Simulation summary

compound  symmetry  system  experimental value  theory  remark  result
zinc-blende ZnS  F4̄3m  -  thermal conductivity = 27 W/(m K) (300 K)  PET-OMAD-S (machine-learned potential)  -  orientation-averaged phonon thermal conductivity at 300 K 44.22 W/(m·K); average lattice thermal conductivity of the isotopically pure crystal at 300 K 51.45 W/(m·K)
rhombohedral AlInO₃  R3m  biaxial ε∥ = -0.5%, (0001) plane  -  PET-OMAD-S+D3(BJ) (machine-learned potential)  -  orientation-averaged phonon thermal conductivity at 300 K 31.83 W/(m·K); κ_lat ⊥ c at 300 K 34.32 W/(m·K); κL along the c axis at 300 K 26.85 W/(m·K); average lattice thermal conductivity of the isotopically pure crystal at 300 K 31.89 W/(m·K)
perovskite MgKF₃  -  -  thermal conductivity = 10 W/(m K) (295 K)  PET-OMat-S (machine-learned potential)  -  orientation-averaged phonon thermal conductivity at 300 K 5.954 W/(m·K); average lattice thermal conductivity of the isotopically pure crystal at 300 K 6.004 W/(m·K)
zinc-blende GaN  F4̄3m  -  GaN (P63mc): thermal conductivity = 220 W/(m K)  PET-OMAD-S (machine-learned potential)  -  orientation-averaged phonon thermal conductivity at 300 K 184.4 W/(m·K); average lattice thermal conductivity of the isotopically pure crystal at 300 K 241.2 W/(m·K)
Cd2ZnTe3  I-4m2  -  -  PET-OMAD-S+D3(BJ) (machine-learned potential)  -  orientation-averaged phonon thermal conductivity at 300 K 4.128 W/(m·K); κ_lat ⊥ c at 300 K 4.532 W/(m·K); average lattice thermal conductivity of the isotopically pure crystal at 300 K 4.204 W/(m·K)
delafossite GaCuO₂  R3̄m  biaxial ε∥ = +1%, (0001) plane  -  PET-OMAD-S (machine-learned potential)  -  orientation-averaged phonon thermal conductivity at 300 K 13.98 W/(m·K); κ_lat ⊥ c at 300 K 10.55 W/(m·K); κL along the c axis at 300 K 20.85 W/(m·K); average lattice thermal conductivity of the isotopically pure crystal at 300 K 14.17 W/(m·K)
rhombohedral InNaO₂  R3̄m  -  -  PET-OMat-S (machine-learned potential)  -  orientation-averaged phonon thermal conductivity at 300 K 8.017 W/(m·K); κ_lat ⊥ c at 300 K 10.25 W/(m·K); κL along the c axis at 300 K 3.557 W/(m·K); average lattice thermal conductivity of the isotopically pure crystal at 300 K 8.024 W/(m·K)
GaScN2  P3m1  -  -  PET-MAD-S 1.6 (machine-learned potential)  -  orientation-averaged phonon thermal conductivity at 300 K 48.99 W/(m·K); κ_lat ⊥ c at 300 K 52.83 W/(m·K); κL along the c axis at 300 K 41.30 W/(m·K); average lattice thermal conductivity of the isotopically pure crystal at 300 K 50.37 W/(m·K)
rhombohedral TiBaO₃  -  -  TiBaO3 (P4mm): thermal conductivity = 4.8 W/(m K) (250 K), thermal conductivity = 2.7 W/(m K) (single crystal, along c, 295 K, scanning thermal microscopy)  PBEsol  doubtful  orientation-averaged phonon thermal conductivity at 300 K 5.535 W/(m·K); κL along the c axis at 300 K 5.227 W/(m·K); average lattice thermal conductivity of the isotopically pure crystal at 300 K 5.555 W/(m·K)
tetragonal MgKAs  P4/nmm  -  -  PET-MAD-S 1.6 (machine-learned potential)  -  orientation-averaged phonon thermal conductivity at 300 K 4.117 W/(m·K); κ_lat ⊥ c at 300 K 5.364 W/(m·K); κL along the c axis at 300 K 1.624 W/(m·K); average lattice thermal conductivity of the isotopically pure crystal at 300 K 4.189 W/(m·K)
cubic MgLiN  F4̄3m  -  -  PET-OMat-S (machine-learned potential)  -  orientation-averaged phonon thermal conductivity at 300 K 19.45 W/(m·K); average lattice thermal conductivity of the isotopically pure crystal at 300 K 20.23 W/(m·K)
alpha-Li₂O  -  -  -  PBEsol  -  orientation-averaged phonon thermal conductivity at 300 K 21.22 W/(m·K); average lattice thermal conductivity of the isotopically pure crystal at 300 K 21.93 W/(m·K)
trigonal GaInN₂  P3m1  -  -  PET-OMat-S (machine-learned potential)  -  orientation-averaged phonon thermal conductivity at 300 K 66.30 W/(m·K); κ_lat ⊥ c at 300 K 69.22 W/(m·K); κL along the c axis at 300 K 60.46 W/(m·K); average lattice thermal conductivity of the isotopically pure crystal at 300 K 69.27 W/(m·K)
2H-SiC  -  -  SiC (4H, P63mc): thermal conductivity = 345 W/(m K) (single crystal, along c, 300 K, semi-insulating); SiC (6H, P63mc): thermal conductivity = 490 W/(m K) (single crystal, in the basal plane, 300 K, high purity); SiC (phase not stated): thermal conductivity = 4.9 W/(cm K) (substrate)  PET-OMat-S (machine-learned potential)  -  orientation-averaged phonon thermal conductivity at 300 K 400.0 W/(m·K); κ_lat ⊥ c at 300 K 424.2 W/(m·K); κL along the c axis at 300 K 351.5 W/(m·K); average lattice thermal conductivity of the isotopically pure crystal at 300 K 449.1 W/(m·K)
perovskite TaKO₃  -  P = 15 GPa  TaKO3 (Pm-3m) at ambient pressure: thermal conductivity = 13.1 W/(m K) (300 K)  PET-OMat-S (machine-learned potential)  -  orientation-averaged phonon thermal conductivity at 300 K 19.89 W/(m·K); average lattice thermal conductivity of the isotopically pure crystal at 300 K 20.01 W/(m·K)
cubic CdS  F4̄3m  P = 0.5 GPa  CdS (P63mc) at ambient pressure: thermal conductivity = 20 W/(m K) (300 K, approximate)  PET-MAD-S 1.6 (machine-learned potential)  -  orientation-averaged phonon thermal conductivity at 300 K 14.21 W/(m·K); average lattice thermal conductivity of the isotopically pure crystal at 300 K 14.96 W/(m·K)
trigonal GaAl₂N₃  P3̄m1  -  -  PET-OMat-S+D3(BJ) (machine-learned potential)  -  orientation-averaged phonon thermal conductivity at 300 K 19.42 W/(m·K); κ_lat ⊥ c at 300 K 20.60 W/(m·K); κL along the c axis at 300 K 17.05 W/(m·K); average lattice thermal conductivity of the isotopically pure crystal at 300 K 19.61 W/(m·K)
hexagonal Li₃P  -  biaxial ε∥ = -2%, (0001) plane  -  PBEsol  doubtful  orientation-averaged phonon thermal conductivity at 300 K 4.179 W/(m·K); κ_lat ⊥ c at 300 K 4.299 W/(m·K); κL along the c axis at 300 K 3.938 W/(m·K); average lattice thermal conductivity of the isotopically pure crystal at 300 K 4.199 W/(m·K)
NaCl  -  -  thermal conductivity = 6.4 W/(m K) (300 K)  PBEsol  -  orientation-averaged phonon thermal conductivity at 300 K 5.311 W/(m·K); average lattice thermal conductivity of the isotopically pure crystal at 300 K 5.413 W/(m·K)
inverse perovskite BaLiF₃  -  P = 6 GPa  -  PET-OMat-S (machine-learned potential)  -  orientation-averaged phonon thermal conductivity at 300 K 3.868 W/(m·K); average lattice thermal conductivity of the isotopically pure crystal at 300 K 3.891 W/(m·K)
antifluorite Li₂Te  -  -  -  PET-OMat-S (machine-learned potential)  -  orientation-averaged phonon thermal conductivity at 300 K 6.948 W/(m·K); average lattice thermal conductivity of the isotopically pure crystal at 300 K 7.429 W/(m·K)
rock-salt SrSe  Fm-3m  -  -  PET-OMat-S (machine-learned potential)  -  orientation-averaged phonon thermal conductivity at 300 K 12.09 W/(m·K); average lattice thermal conductivity of the isotopically pure crystal at 300 K 12.80 W/(m·K)
half-Heusler CoTiSb  -  biaxial ε∥ = -1.2%, (001) plane  CoTiSb (half-Heusler, F-43m): thermal conductivity = 25 W/(m K) (323 K, undoped); unstrained CoTiSb (F-43m): thermal conductivity = 12 W/(m K) (300 K), thermal conductivity = 25 W/(m K) (300 K)  PET-OMAD-S (machine-learned potential)  -  orientation-averaged phonon thermal conductivity at 300 K 19.46 W/(m·K); κ_lat ⊥ c at 300 K 19.70 W/(m·K); κL along the c axis at 300 K 18.99 W/(m·K); average lattice thermal conductivity of the isotopically pure crystal at 300 K 19.83 W/(m·K)
ZnTe  -  -  thermal conductivity = 0.18 W/(cm K) (300 K, lattice part)  PET-OMat-S (machine-learned potential)  -  orientation-averaged phonon thermal conductivity at 300 K 14.30 W/(m·K); average lattice thermal conductivity of the isotopically pure crystal at 300 K 14.74 W/(m·K)